Calculated properties

When K<sub>2</sub>Pt<sub>3</sub>S<sub>4</sub> (space group Fmmm, orthorhombic) is calculated with HSE, the formation energy is -0.9 eV per atom.
When Cs<sub>3</sub>LaSb<sub>2</sub> (space group Ibam, orthorhombic) is calculated with r2SCAN+rVV10, the density is 4.16 g/cm³ and the cohesive energy is 2.85 eV/atom.
When Mn<sub>2</sub>Fe<sub>5</sub>O<sub>12</sub> (space group R-3, rhombohedral) is calculated with r2SCAN+U, the calculated band gap is 0.0 eV.
When Na2FeRhO4 (space group R-3m) (transition: Curie) is calculated with r2SCAN+U fit to orders, the Curie-Weiss temperature by the fit to orders is 56 K.
We ran PBEsol, Reuss's bound at 300 K on LiLuO2 (space group Pnma) and found that its Reuss bulk modulus at 300 K by PBEsol is 126 GPa.
We ran r²SCAN on LiCaFe<sub>4</sub>As<sub>4</sub> (space group P4/mmm, tetragonal) and found that its formation energy is -0.4 eV per atom.
When AgHgF<sub>4</sub> (space group P4/mbm, tetragonal) is calculated with r²SCAN, the largest atomic moment is 0.57 μB, the magnetisation is 0.00 T and the lead of parallel spins over the best other order is -8 meV per magnetic atom.
When MnSeO<sub>4</sub> (space group Cmcm, orthorhombic) is calculated with a study of an altermagnet's splitting in HSE06 (with r2SCAN's k-mesh correction), the mean altermagnetic splitting in HSE06 is 0.012 eV.
When Sc2Ni2Sn (space group P4/mbm) is calculated with the RPA on formation and cohesion (on PBEsol's orbitals) (remark: from white Sn), the formation energy by the RPA is -0.62 eV per atom.
We ran r2SCAN+D4 on BiHg<sub>3</sub>Se<sub>4</sub>Cl (space group P6<sub>3</sub>mc, hexagonal) and found that its net magnetic moment is 0.0 μB per atom.
When LiAuS2 (space group C2/m) is calculated with HSE, the volume is 19 Å³ per atom.
When ZrH<sub>3</sub> (space group R-3c, rhombohedral) is calculated with r²SCAN, the formation energy is -0.3 eV per atom.
We ran r2SCAN+rVV10 on Fe(OH)<sub>2</sub>Cl (space group C2/m, monoclinic) and found that its largest atomic moment is 3.86 μB, its magnetisation is 0.00 T and its lead of parallel spins over the best other order is -62 meV per magnetic atom.
When BaOs<sub>4</sub>Sb<sub>12</sub> (space group Im-3, cubic) is calculated with r²SCAN, the formation energy is -0.2 eV per atom.
We ran r2SCAN+rVV10 on K<sub>2</sub>Co(CO<sub>3</sub>)<sub>2</sub> (space group C2/m, monoclinic) and found that its calculated least direct gap is 1.65 eV.
We ran GGA-PBE on C15 LaMg<sub>2</sub> and found that its shear modulus is 19 GPa and its Young's modulus is 49 GPa.
When Zr2TcRu (space group Fm-3m) is calculated with r²SCAN, the formation energy is -0.6 eV per atom.
When BaAgF<sub>4</sub> (space group I4/mcm, tetragonal) is calculated with r2SCAN+rVV10, the spin polarisation of a current along its best direction is 0.0 %, the largest altermagnetic splitting is 0.00 eV, the mean altermagnetic splitting is 0.000 eV and the lead of the best altermagnetic order over the best other is -2.4 meV per magnetic atom.
When A-site-ordered BaLaMn<sub>2</sub>O<sub>6</sub> is calculated with r²SCAN, the formation energy is -2.8 eV per atom.
When Rh<sub>3</sub>CuBe<sub>2</sub> (space group P4/mmm, tetragonal) is calculated with r²SCAN, the density is 9.56 g/cm³, the energy above competing phases is 43 meV/atom, the cohesive energy is 5.01 eV/atom and the states at Fermi level is 0.91 per eV per atom.
We ran r2SCAN+rVV10 on BaPdS2 (space group Cmcm) and found that its volume is 25 Å³ per atom.
When Fe2P-type BaI<sub>2</sub> is calculated with HSE06+D3, the volume is 40 Å³ per atom. In experiments on BaI2 (Pnma), the volume is 42.18 Å³/atom (diffraction).
When YCu<sub>3</sub>Al<sub>4</sub>O<sub>12</sub> (space group P-1, triclinic) is calculated with r²SCAN, the density is 5.29 g/cm³, the energy above competing phases is 78 meV/atom and the cohesive energy is 5.54 eV/atom.
When Pb<sub>2</sub>O<sub>3</sub> (space group R-3c, rhombohedral) is calculated with r²SCAN, the calculated band gap is 2.1 eV.